compound, symmetry, system, functional, remark, result, experiment
vanadium aluminum carbide MAX phase, -, at 12 GPa, r2SCAN meta-GGA, -, resistivity from phonons at 300 K (in the basal plane) 10.28 μΩ cm; resistivity from phonons at 300 K (along c) 55.52 μΩ cm; electron-phonon coupling constant λ 0.286; electrons' mean free path at 300 K 8.640 nm, "V2AlC (211 MAX phase, P63/mmc) at ambient pressure: resistivity 25 μΩ cm (300 K)"
anti-rutile dititanium nitride, -, -, DFT (PBEsol), -, volume 12.0 Å³ per atom, volume 12.37 Å³/atom (diffraction)
cubic NaLi2As, Fm-3m, -, HSE06@PBE, -, calculated band gap 1.75 eV, -
cubic BN (boron nitride), F-43m, +2% biaxial strain in the (111) plane, RPBE, -, electron effective mass 0.39 electron masses, -
tetragonal LaNi2B2C (lanthanum nickel borocarbide), I4/mmm, -, DFT (PBE), -, volume 11.8 Å³ per atom, -
A15-type V3Ge, -, -, DFT (PBEsol), -, density of states within about 0.2 eV of the Fermi level 1.464 states/eV per atom, -
fluorite-type cobalt disilicide, Fm-3m, -, DFT (PBEsol), without LO-TO splitting, highest zone-center phonon 343 cm⁻¹, -
BaAlGeH, P3m1, +1% biaxial strain in the (0001) plane, DFT (PBEsol), -, strain normal to the (0001) plane -0.801 %, -
diamond (carbon), -, -0.8% biaxial strain in the (001) plane, GW (G0W0@PBE), -, calculated band gap 5.39 eV, "unstrained C (diamond, Fd-3m): band gap 5.5 eV (298 K)"
CsCl-type cesium bromide, Pm-3m, at 8 GPa, DFT (PBE), -, hole mass (harmonic mean over directions) 0.726 m_e, -
orthorhombic InGaNAs, Pmm2, -, DFT (PBEsol), without LO-TO splitting, highest zone-center phonon 443 cm⁻¹, -
cubic boron arsenide, -, at 9 GPa, DFT (PBEsol), -, Poisson's ratio (Hill average) 0.189; longitudinal speed of sound in a polycrystal 8.093 km/s; transverse speed of sound in a polycrystal 5.010 km/s; elastic Debye temperature 701.3 K, "BAs (cubic, F-43m) at ambient pressure: Poisson's ratio 0.22; BAs (zincblende, F-43m) at ambient pressure: Debye temperature 800 K"
CaGaSiH, P3m1, -, HSE06 hybrid DFT, -, calculated smallest direct gap 1.822 eV, -
tetragonal lanthanum dicarbide, -, -, PET-OMat-S (machine-learned potential), without LO-TO splitting, highest zone-center phonon 1645 cm⁻¹, -
Mg2Si, Fm-3m, "+3% uniaxial strain along [001], other dimensions held", HSE03, -, calculated band gap 0.40 eV, unstrained Mg2Si (Fm-3m): band gap 0.77 eV (extrapolated to 0 K)
tetragonal YPS4 (yttrium thiophosphate), I-4, on the lattice of InPS4, DFT (PBEsol), -, lowest optical phonon at the zone centre (negative if imaginary) 36.88 cm⁻¹, -
cubic boron phosphide, -, -1.2% uniaxial strain along [111], DFT (PBEsol), -, calculated smallest direct gap 3.239 eV, "BP (F-43m): smallest direct gap 4.25 eV (film, photo- and electroreflectance)"
tetragonal ScInN2, P4/mmm, -3% biaxial strain in the (001) plane, GW (G0W0@PBE), -, calculated smallest direct gap 1.823 eV, -
trigonal PtCuAl3, P3m1, on the lattice of NiCuAl3, PW91, -, density of states within about 0.2 eV of the Fermi level 0.196 states/eV per atom, -
cubic aluminium phosphide, -, -, GW (G0W0@LDA), -, calculated band gap 2.38 eV, band gap 2.42 eV (298 K)
tetragonal NbWGe4, P4/mmm, -, MACE-MPA-0 (machine-learned potential), -, bulk modulus 159 GPa, -
A-lanthanum(III) oxide, -, -1.2% uniaxial strain along [0001], DFT (PBEsol), -, lattice constant a 3.922 Å; lattice constant c 5.973 Å; density 6.800 g/cm³; mean distance to the nearest neighbour 2.422 Å; shortest distance from O to its first shell of neighbours 2.355 Å; longest distance from O to its first shell of neighbours 2.694 Å, "unstrained La2O3 (P-3m1): density 6.51 g/cm³ (approximate); unstrained La2O3 (hexagonal A-type, P-3m1): a = 3.938, c = 6.128 Å"
Cd3HgS4, P-43m, -, DFT (PBEsol), -, shear modulus (Hill average) 16.92 GPa; Young's modulus (Hill average) 46.50 GPa; highest zone-centre vibration of the computed cell 284.1 cm⁻¹; energy of mixing from HgS and CdS in the F-43m structure 2.205 meV/atom; Poisson's ratio (Hill average) 0.374; longitudinal speed of sound in a polycrystal 3.900 km/s, -
hexagonal Mo2AsN, P-6m2, -, DFT (PBEsol), -, formation energy -0.26 eV per atom, -